Within r²SCAN, C4HfSiZr2 (P3m1, no. 156) (-1.5% biaxial strain in the (11-20) plane) is found to have a mean atomic volume of 14.6 Å³ per atom. AlB2-type Si2Y (+1.6% uniaxial strain along [0001]) was studied in SOGGA, where its near-Fermi-level density of states (DOS, window half-width ≈ 0.2 eV) equals 0.574 states/eV per atom, its average Fermi velocity equals 7.024 10⁵ m/s and its σ (uniaxial, tension positive) equals 1.930 GPa. Within rVV10, I4In2Sr (C2/m, no. 12) (-1.6% biaxial strain in the (010) plane) is found to have an energy relative to the unstrained structure of 1.510 meV atom⁻¹ and an average of the two in-plane principal stresses (tension taken as positive) of -0.369 GPa. PtTa5 (C2/m, no. 12) was studied in MS-PBEl, where its mean atomic volume equals 17.2 Å³ per atom. In experiments on unstrained SrC2 (I4/mmm), the volume is 19.09 Å³/atom (diffraction). Within r²SCAN, tetragonal SrC2 (I4/mmm) (-1.5% biaxial strain in the (001) plane) is found to have a mean atomic volume of 18.6 Å³ per atom. Within PET-MAD-S 1.6 (machine-learned potential), O2TeZn3 (Cmc21, no. 36) is found to have an isotropic shear modulus μ (Hill approximation) of 31.09 GPa, a VRH Young's modulus of 84.61 GPa, a maximum phonon frequency at Γ (simulation cell) of 470.1 cm^-1, an energy of mixing ΔE_mix (reference states: ZnO and ZnTe, both in space group P63mc) of 165.2 meV atom⁻¹, a νH of 0.361 and a longitudinal acoustic velocity (polycrystalline average) of 4.780 km s⁻¹. K3SSc3Se2Te3 (Cm, no. 8) was studied in r2SCAN+D3(BJ)-ATM, where its calculated Eg equals 1.17 eV. Within HSE06, GePb2Te3 (P-3m1) (at 2 GPa) is found to have a lattice parameter a of 4.399 Å, a cell length c of 10.91 Å, a ρ of 7.898 g cm⁻³, a ⟨dNN⟩ of 3.089 Å, a shortest Pb nearest-neighbour distance of 3.189 Å and a d_max from Pb to its first coordination shell of 3.202 Å. ScLuO3 (P-6m2) was studied in r2SCAN+D3(BJ) (remark: without LO-TO splitting), where its ω_max(Γ) equals 714 cm^-1. ordered Si0.25Ge0.75O2 (C2, no. 5) was studied in GGA-PBEsol, where its isotropic shear modulus μ (Hill approximation) equals 26.23 GPa, its VRH Young's modulus equals 52.46 GPa, its maximum phonon frequency at Γ (simulation cell) equals 1045 cm^-1, its energy of mixing ΔE_mix (reference states: SiO2 and GeO2, both in space group P41212) equals 7.202 meV atom⁻¹, its νH equals 0.000 and its longitudinal acoustic velocity (polycrystalline average) equals 3.862 km s⁻¹. Within HSE06, CoPt5 (P-62m, no. 189) (remark: doubtful: the run may have ended in a false, metastable or unconverged electronic or spin state) is found to have a ΔHf of -0.12 eV per atom. hexagonal Co3N (+1.5% uniaxial strain along [0001], other dimensions held) was studied in MACE-MPA-0 (machine-learned potential) (remark: without LO-TO splitting), where its ω_max(Γ) equals 423 cm^-1. Within r²SCAN, CoZn2Zr3 (P4/mmm, no. 123) (remark: not the ground state; doubtful) is found to have a lowest optical-branch frequency at the BZ center (negative for an imaginary mode) of 67.58 cm^-1. AgBaMg (P4/nmm, no. 129) was studied in HSE06, where its lowest optical-branch frequency at the BZ center (negative for an imaginary mode) equals 52.01 cm^-1. B2 AlNi (Pm-3m, no. 221) (+4.5% shear strain between [110] and [001]) was studied in HSE06, where its near-Fermi-level density of states (DOS, window half-width ≈ 0.2 eV) equals 0.299 states/eV per atom, its average Fermi velocity equals 9.687 10⁵ m/s, its energy relative to the unstrained structure equals 9.117 meV atom⁻¹ and its shear stress τ equals 5.533 GPa. Within HSE06, CsAgPbF6 (P312) is found to have a calculated minimum direct band gap of 3.052 eV.